DFT results

## LiNaBr2 [P4/mmm, no. 123]
DFT (PBE) results
remark: doubtful
hole mass (harmonic mean over directions): 1.196 m_e

## ZrTa2NbN4 [Cmmm, no. 65], at 4.5 GPa
DFT (r2SCAN) results
longest distance from N to its first shell of neighbours: 2.225 Å
change in volume: -1.362 %

## Fe3Co2Ni [P4/mmm, no. 123], +3% uniaxial strain parallel to [001]
PW91 results
magnetic moment: 2.02 μB per atom

## K5F3Cl2 [R-3m, no. 166], at 3 GPa
DFT (LDA) results
volume: 19.5 Å³ per atom

## InGaAlP3 [Cm, no. 8], -3% uniaxial strain parallel to [010]
HSE06@PBE results
calculated smallest direct gap: 2.172 eV

## K3NaCr2O8 [P-3m1], +2% uniaxial strain along [0001]
DFT (LDA) results
calculated smallest direct gap: 2.905 eV

## PdNi3Sn4 [Pm, no. 6]
DFT (r2SCAN) results
remark: doubtful: it includes the strain energy of another functional's geometry
formation energy: -0.24 eV per atom

## C49 zirconium disilicide, +1% isotropic strain within the (001) plane
DFT (PBEsol) results
volume: 16.5 Å³ per atom
measured: unstrained ZrSi2 (Cmcm): volume = 16.79 Å³/atom (diffraction)

## ZrVS4 [P-6m2, no. 187], -0.5% isotropic strain within the (0001) plane
PBE+D3(BJ) results
lattice constant a: 3.340 Å
lattice constant c: 11.73 Å
density: 3.962 g/cm³
mean distance to the nearest neighbour: 2.462 Å
shortest distance from Zr to its first shell of neighbours: 2.524 Å
longest distance from Zr to its first shell of neighbours: 2.524 Å

## CoAg [P-6m2, no. 187], -2.4% uniaxial strain parallel to [1-100]
SevenNet-0 (machine-learned potential) results
volume: 14.5 Å³ per atom

## Zn2SeTe [P3m1]
DFT (PBEsol) results
hole mass (harmonic mean over directions): 0.205 m_e
shear modulus (Hill average): 25.24 GPa
Young's modulus (Hill average): 65.82 GPa
elastic constant C11: 91.28 GPa
elastic constant C12: 41.31 GPa

## TiTaNbRu3 [Amm2], -2.4% biaxial strain in the (010) plane
DFT (PBEsol) results
calculated band gap: 0.00 eV

## GeSi2 [Imma, no. 74], at 3 GPa
Tersoff (force field) results
remark: without LO-TO splitting
highest zone-center phonon: 554 cm⁻¹

## ScGaAl2O6 [R3, no. 146]
SCAN results
electron effective mass: 0.45 electron masses

## LaYSc2O6 [I-42m]
DFT (PBEsol) results
calculated smallest direct gap: 3.257 eV

## TiMoAl2 [Pmmm, no. 47], at 3 GPa
WC results
density of states within about 0.2 eV of the Fermi level: 0.553 states/eV per atom

## cubic BaTiO3 [Pm-3m], -3% uniaxial strain along [111]
DFT (r2SCAN) results
calculated band gap: 2.02 eV
measured: unstrained BaTiO3 (Pm-3m): band gap = 3.41 eV (thermal gap from high-temperature equilibrium conductivity (above 600 C), conductivity minimum vs PO2)

## MnAu [Pm-3m, no. 221]
DFT (PBEsol) results
volume: 15.4 Å³ per atom

## Gd3Au3Sb4 [I-43d, no. 220]
PBE+U results
largest spin moment on one atom: 6.910 μB

## Hg4Zn4S7Se [P3m1], -4.5% uniaxial strain along [0001]
DFT (PBE) results
energy relative to the unstrained cell: 12.90 meV/atom
uniaxial stress, positive in tension: -3.712 GPa

## Si2CGe [P-6m2, no. 187], at 8 GPa
vdW-DF-cx results
calculated band gap: 0.00 eV

## PdCoOSe [R3m, no. 160]
DFT (PBE) results
formation energy: -0.29 eV per atom

## R8 elemental silicon [R-3, no. 148], +1% isotropic strain within the (0001) plane
DFT (PBE) results
volume: 18.5 Å³ per atom
measured: unstrained Si (Fd-3m): volume = 20.02 Å³/atom (298 K, diffraction)

## indium(II) telluride (InTe), nanosheet, using the InSe cell parameters
DFT (PBEsol) results
calculated smallest direct gap: 1.596 eV